First-principles data

HSEsol gives malayaite (CaO5SiSn) an electronic contribution to the dielectric constant of 3.12. revPBE gives monoclinic B2Bi4O9 (space group #14) an electronic contribution to the dielectric constant of 5.18. BLYP predicts that brown phase BaCuNd2O5 has an electronic contribution to the dielectric constant of 5.43. Measurements on FeO3Tb (Pnma) find an electronic permittivity of 4.79 (orthorhombic perovskite, single crystal, along b, 300 K, infrared reflectivity fit). HSEsol gives orthorhombic perovskite FeO3Tb an electronic contribution to the dielectric constant of 5.08.